DFT results

[PET-OMat-S (machine-learned potential)] MoNbV2O8 (space group Cmmm, orthorhombic) (remark: doubtful: it relaxed to a cell whose proportions differ from the given one's by over 8%): volume = 11.3 Å³/atom
[DFT-PBEsol] Al3NP2 (space group C222): formation energy = -0.69 eV/atom
[PET-MAD-S 1.6 (machine-learned potential)] Sn3Pd4Si (space group R3, rhombohedral) (remark: without LO-TO splitting): highest zone-center phonon = 323 cm-1
[DFT-PBE] SmB5P (space group P4mm, tetragonal), under uniaxial strain of +3.6% in the [001] direction: mean transverse strain = -0.545 %
[HSE03] GeSi3O8 (space group P2/m, monoclinic), (010)-plane biaxial strain: -2%: calculated smallest direct gap = 6.005 eV
[DFT-r2SCAN] cubic strontium titanate, pressurized to 7.5 GPa (remark: doubtful): hole mass (harmonic mean over directions) = 1.154 m_e
[DFT-PBEsol] NaSbO3 (space group R3c) (remark: doubtful): lowest optical phonon at the zone centre (negative if imaginary) = -42.09 cm⁻¹
[PET-OMat-S (machine-learned potential)] HfPbO2S (space group P4/mmm, tetragonal): volume = 17.7 Å³/atom
[HSE06@PBE] GeSi5N8 (space group Pm), +0.75% biaxial strain in the (001) plane: calculated band gap = 5.47 eV
[HSE06@PBE] WHfO5 (space group I4mm, tetragonal): calculated band gap = 3.28 eV
[MACE-MPA-0 (machine-learned potential)] PbPdO2 (lead palladium oxide) (space group Imma, orthorhombic): volume = 16.1 Å³/atom [experiment: volume = 15.05 Å³/atom (diffraction)]
[DFT-PBE] Sn2GeTe3 (space group P-3m1, trigonal), (10-10)-plane biaxial strain: -0.8%: calculated band gap = 0.00 eV
[PET-OMAD-S (machine-learned potential)] LiNa3I4 (space group P-43m, cubic): shear modulus (Hill average) = 2.10 GPa, Young's modulus (Hill average) = 5.91 GPa, elastic constant C11 = 12.89 GPa, elastic constant C12 = 9.96 GPa, elastic constant C44 = 2.67 GPa
[GFN1-xTB (tight binding)] SiGe (space group Pmna, orthorhombic), strained +4.5% in shear between [100] and [010] (remark: without LO-TO splitting): highest zone-center phonon = 436 cm-1 [experiment: Si0.5Ge0.5 (diamond-type random alloy, Fd-3m): highest zone-centre phonon = 490 cm⁻¹ (film, 300 K, Raman scattering)]
[PET-OMAD-S (machine-learned potential)] GaY3As4 (space group P3m1, trigonal), pressurized to 8 GPa (remark: doubtful): volume = 25.3 Å³/atom
[PET-OMat-S (machine-learned potential)] PbSi9 (space group I-4): shear modulus (Hill average) = 50.73 GPa, Young's modulus (Hill average) = 124.8 GPa, elastic constant C11 = 135.0 GPa, elastic constant C12 = 42.56 GPa, elastic constant C13 = 52.43 GPa, elastic constant C33 = 127.8 GPa
[DFT (LDA)] rosiaite-type strontium metaantimonate (remark: doubtful: it includes the strain energy of another functional's geometry): formation energy = -2.23 eV/atom
[DFT-PBEsol] rutile hafnium oxide: calculated band gap = 4.00 eV [experiment: HfO2 (monoclinic, P21/c): band gap = 5.7 eV]
[DFT-r2SCAN] Al2InScN4 (space group P3m1, trigonal), pressurized to 4.5 GPa: calculated band gap = 2.03 eV
[DFT-PBE] Sr6SiGeO2 (space group Pmma, orthorhombic), Pmma-type order, 33% pairs of dissimilar atoms: volume = 26.2 Å³/atom
[rev-vdW-DF2] rock-salt ScN (space group Fm-3m): Poisson's ratio (Hill average) = 0.187, longitudinal speed of sound in a polycrystal = 9.945 km/s, transverse speed of sound in a polycrystal = 6.170 km/s, elastic Debye temperature = 901.5 K [experiment: Debye temperature = 721 K]
[PET-OMat-S (machine-learned potential)] AlCoMoTi (space group Pmmm, orthorhombic): formation energy = -0.27 eV/atom
[DFT-PBE] NiSi (nickel monosilicide) (space group P63/mmc, hexagonal), wurtzite starting geometry: density = 4.648 g/cm³, mean distance to the nearest neighbour = 2.254 Å, lattice constant a = 3.985 Å, lattice constant c = 4.508 Å, shortest distance from Ni to another atom = 2.254 Å [experiment: NiSi (Pnma): density = 5.99 g/cm³]
[PBE0@PBE] rutile germanium dioxide, under uniaxial strain of -3.6% in the [001] direction: calculated smallest direct gap = 4.606 eV [experiment: unstrained GeO2 (rutile, P42/mnm): band gap = 4.68 eV (10 K, optical absorption)]
[MEAM (force field)] MnFe3 (space group R-3m): volume = 11.9 Å³/atom
[PET-OMat-S (machine-learned potential)] Rh (rhodium) (space group Fd-3m, cubic): longitudinal speed of sound in a polycrystal = 5.223 km/s, transverse speed of sound in a polycrystal = 2.517 km/s, elastic Debye temperature = 341.4 K [experiment: Rh (Fm-3m): longitudinal speed of sound = 6190 m/s, transverse speed of sound = 3470 m/s, or 3.47 km/s; Rh (phase not stated): Debye temperature = 480 K (calorimetric, Debye fit near T/theta = 0.3)]
[MACE-MPA-0+D3(BJ) (machine-learned potential)] Sn2GeSiO8 (space group C2, monoclinic), (001)-plane biaxial strain: -1%: volume = 15.9 Å³/atom
[PBE+D3(BJ)] SnSeTe (space group P63mc, hexagonal), pressurized to 1 GPa: lattice constant a = 3.942 Å, lattice constant c = 11.89 Å, density = 6.749 g/cm³, mean distance to the nearest neighbour = 2.908 Å, shortest distance from Se to its first shell of neighbours = 2.863 Å, longest distance from Se to its first shell of neighbours = 3.207 Å
[DFT-PBE] CaRh2O4 (space group Fd-3m), +4.5% uniaxial strain along [111]: volume = 13.1 Å³/atom [experiment: unstrained CaRh2O4 (Pnma): volume = 10.48 Å³/atom (diffraction)]
[LDA (VWN)] SiSSe (space group P3m1, trigonal): electron effective mass = 0.31 m_e
[DFT-PBE] Al2Sc3YN6 (space group Cm, monoclinic), -1.5% [001] uniaxial strain, lateral dimensions fixed: hole mass (harmonic mean over directions) = 0.450 m_e, energy relative to the unstrained cell = 2.259 meV/atom, uniaxial stress, positive in tension = -4.006 GPa
[DFT-HSE06] Mo4S7Se (space group P3m1, trigonal), (0001)-plane biaxial strain: -1.5%: calculated smallest direct gap = 2.055 eV